Calculated properties

Q: What does WC give for tetragonal Ti2InGa (space group P4/mmm, No. 123)?
A: The theoretical E_gap is 0.00 eV.

Q: What does PBEsol give for Cs3KH4O4 (space group P1) (remark: doubtful: it relaxed to a cell whose proportions differ from the given one's by over 8%)?
A: The electron effective mass m* is 0.37 m₀.

Q: What does HSE06 give for tetragonal Cs2TeCl4Br2 (space group I4/mmm, No. 139) (remark: without LO-TO splitting)?
A: The highest Γ-point phonon frequency is 272 cm^-1.

Task: estimate the DSH+SOC result for monoclinic GeS2O8 (space group C2/m, No. 12).
Answer: theoretical E_gap 8.60 eV

Task: estimate the PBEsol result for Lu2Mn3NiGe4 (space group C222).
Answer: unit cell dimension a 5.478 Å, unit cell dimension b 10.33 Å, unit-cell parameter c 5.480 Å, density ρ 9.252 g/cc and mean nearest-neighbor separation 2.480 Å

Task: estimate the PBEsol result for rhombohedral Ru5Al2 (space group R-3m, No. 166).
Answer: density ρ 9.731 g/cc, mean nearest-neighbor separation 2.564 Å, unit cell dimension a 4.197 Å, unit-cell parameter c 18.77 Å and Ru-site bond distance averaged over the first neighbor shell 2.733 Å

Task: estimate the PET-OMAD-S (machine-learned potential) result for CuAu-ordered CuAlS2.
Answer: volume per atom 18.0 A^3/atom
Experiment gives CuAlS2 (I-42d) a volume of 18.57 Å³/atom (diffraction).

Q: What does BEEF-vdW give for tetragonal NbRuCo2 (space group P4/mmm, No. 123)?
A: The θ_D^el is 492.0 K.

Task: estimate the HSEsol result for BaCu2 (space group P6/mmm).
Answer: bulk elastic modulus 40 GPa

Task: estimate the optPBE-vdW result for tetragonal YZn6Sb (space group P4/mmm, No. 123).
Answer: volume per atom 19.9 A^3/atom

Q: What does r2SCAN+SOC give for monoclinic BeZn2SeTeS (space group Cm, No. 8) (remark: doubtful: it includes the strain energy of another functional's geometry)?
A: The formation energy from the elements is -0.75 eV/atom.

Q: What does r2SCAN give for monoclinic Na2Pb2S3 (space group C2/m, No. 12) (ε_[001] = -0.75%, uniaxial)?
A: The min. optical phonon freq. at Γ (imag. as negative) is 26.79 cm^-1, the orientationally averaged electronic relative permittivity ε_r,∞ is 5.926 and the long-wavelength index of refraction (isotropic average) is 2.434.

Q: What does vdW-DF-C09 give for tetragonal Zr4RhGa (space group I422, No. 97)?
A: The density of states N(E) averaged over approximately E_F ± 0.2 eV is 0.879 states/eV per atom.

Task: estimate the PBEsol result for hexagonal AuCu5 (space group P-62m, No. 189).
Answer: bulk resistivity × MFP, c direction 8.098 10⁻¹⁶ Ω m²

Task: estimate the SevenNet-l3i5 (machine-learned potential) result for tetragonal Be2SSe (space group I-42d, No. 122).
Answer: volume per atom 15.9 A^3/atom

Task: estimate the vdW-DF-C09 result for trigonal Mo3TiV2C6 (space group P3m1, No. 156) (remark: doubtful: it includes the strain energy of another functional's geometry).
Answer: formation energy from the elements -0.36 eV/atom

Q: What does TASK give for orthorhombic Cd3PbTe4 (space group Pmm2, No. 25) (using the Cd3HgTe4 cell parameters)?
A: The theoretical E_g^dir is 2.492 eV.

Q: What does HSEsol give for Li4RaSb2 (space group R-3m) (+1% biaxial strain in the (0001) plane, other dimensions held) (remark: without LO-TO splitting)?
A: The highest Γ-point phonon frequency is 355 cm^-1.

Task: estimate the r2SCAN+D3(BJ) result for LaAuZn2Al (space group Imm2).
Answer: volume per atom 19.9 A^3/atom

Q: What does PBEsol give for triclinic Mg2Zn3CdS2Se4 (space group P1, No. 1)?
A: The formation energy from the elements is -0.88 eV/atom.

Q: What does MS1 give for tetragonal K2HgSiS4 (space group I-42m, No. 121)?
A: The volume per atom is 28.7 A^3/atom.

Task: estimate the PET-OMAD-S (machine-learned potential) result for monoclinic Cs3Bi3Se5S (space group Cm, No. 8).
Answer: volume per atom 32.5 A^3/atom

Task: estimate the r2SCAN+SOC result for trigonal LuMn2Sb2 (space group P-3m1, No. 164).
Answer: magnetic moment per atom 0.00 Bohr magnetons per atom

Task: estimate the PBEsol result for 2H-Ge (ε_[1-100] = +1%, uniaxial).
Answer: strain energy per atom 0.885 meV per atom and axial stress under uniaxial loading (tensile positive) 1.184 GPa

Task: estimate the PET-OMat-S (machine-learned potential) result for Mg2CdZn2Se5 (space group R3m).
Answer: min. optical phonon freq. at Γ (imag. as negative) 31.20 cm^-1

Task: estimate the PBEsol result for tetragonal Cd2SnSiP4 (space group I-4, No. 82).
Answer: elastic stiffness constant C13 59.14 GPa, elastic stiffness constant C33 97.35 GPa, elastic stiffness constant C44 46.30 GPa, ν_H 0.297, isotropic aggregate V_P 5.147 km/s and isotropic aggregate V_S 2.765 km/s

Task: estimate the LC-ωPBE result for rhombohedral SrZnO2 (space group R-3m, No. 166) (+1.2% isotropic strain within the (0001) plane).
Answer: theoretical E_g^dir 9.859 eV
In the lab, SrZnO2 (Pnma) shows a band gap of 3.95 eV (nanostructure, optical absorption edge).

Q: What does PBEsol give for hexagonal MgZnSn (space group P63mc, No. 186)?
A: The formation energy from the elements is -0.10 eV/atom.

Q: What does LDA give for orthorhombic CaZnGa2Si (space group Imm2, No. 44)?
A: The density of states N(E) averaged over approximately E_F ± 0.2 eV is 0.226 states/eV per atom.

Task: estimate the optPBE-vdW result for fergusonite LuNbO4 (space group C2/c).
Answer: theoretical E_g^dir 3.659 eV

Task: estimate the HSE06+BSE result for rhombohedral Li2CN2 (space group R-3m, No. 166).
Answer: binding energy E_b of the lowest-energy direct exciton 1.353 eV and refractive index at 589 nm including excitonic effects 1.881

Q: What does LDA give for rhombohedral CuCN (space group R3m, No. 160) (remark: doubtful: it relaxed to a cell whose proportions differ from the given one's by over 8%)?
A: The min. optical phonon freq. at Γ (imag. as negative) is 115.3 cm^-1.